Calculated properties

## SnSi4C5 [#44]
GGA-PBE results
volume: 12 Å^3/atom

## ScInGaAlO6 [#146]
MACE-MPA-0 (machine-learned potential) results
volume: 11 Å^3/atom

## La4PbSb2 [#122], under biaxial strain of +2.4% in the (001) plane
SevenNet-0 (machine-learned potential) results
volume: 34 Å^3/atom

## VRuN2 [#174]
GGA-PBEsol results
volume: 10 Å^3/atom

## FeIr2NiC2 [P-62m]
GGA-PBE results
volume: 11 Å^3/atom

## Al2PAs [#115]
GGA-PBEsol results
volume: 22 Å^3/atom

## Au4NF [P-43m], at 10 GPa
PBE+D3 results
volume: 17 Å^3/atom

## zhangpeishanite (BaFCl), under 3 GPa pressure
r²SCAN results
volume: 22 Å^3/atom
experiment: BaFCl (P4/nmm) at ambient pressure: volume 23.56 Å³/atom (diffraction)

## SrI2 (strontium iodide) [#225], under biaxial strain of +1.5% in the (001) plane
r²SCAN results
volume: 44 Å^3/atom
experiment: unstrained SrI2 (Pbca): volume 41.18 Å³/atom (diffraction)

## Sn2ZrTiO6 [#38]
MACE-MPA-0 (machine-learned potential) results
volume: 15 Å^3/atom

## Sn3SSe5 [P3m1], -1% biaxial strain in the (0001) plane
PBE+D3(BJ) results
volume: 25 Å^3/atom

## InBP2 [R3m]
r²SCAN results
volume: 18 Å^3/atom

## SiIn [#119]
GGA-PBE results
volume: 21 Å^3/atom

## Hf3TiAl2C2 [#164], under biaxial strain of +0.75% in the (0001) plane
GGA-PBEsol results
volume: 16 Å^3/atom

## BiPd [#14]
PET-MAD-S 1.6 (machine-learned potential) results
volume: 21 Å^3/atom
experiment: BiPd (P63/mmc): volume 22.04 Å³/atom (diffraction)

## TiC (titanium carbide) [#194]
GGA-PBEsol results
volume: 12 Å^3/atom
experiment: TiC (Fm-3m): volume 10.13 Å³/atom (diffraction)

## w-BN [P63mc], -1.2% uniaxial strain along [1-100]
DFT-LDA results
volume: 6 Å^3/atom
experiment: unstrained BN (F-43m): volume 5.91 Å³/atom (diffraction)

## Co2C (dicobalt carbide) [#58]
r²SCAN results
volume: 9 Å^3/atom
experiment: volume 9.38 Å³/atom (diffraction)

## TaVSe5 [#6], under 2 GPa pressure
GGA-PBEsol results
volume: 25 Å^3/atom

## dhcp magnesium, initial space group P63/mmc
GGA-PBEsol results
volume: 23 Å^3/atom

## ZrTi5N6 [C2/m], -1.2% uniaxial strain along [010]
GFN1-xTB (tight binding) results
volume: 9 Å^3/atom

## Ta2O5 [I4/mmm]
GGA-PBEsol results
volume: 19 Å^3/atom
experiment: Ta2O5 (Pmmm): volume 12.73 Å³/atom (diffraction)

## RbLaS2 [#166], under biaxial strain of +1% in the (0001) plane
PET-OMat-S (machine-learned potential) results
volume: 32 Å^3/atom
experiment: unstrained RbLaS2 (R-3m): volume 30.54 Å³/atom (293 K, diffraction)

## LaTiO2S [P4/mmm], at 4 GPa
SevenNet-l3i5 (machine-learned potential) results
volume: 15 Å^3/atom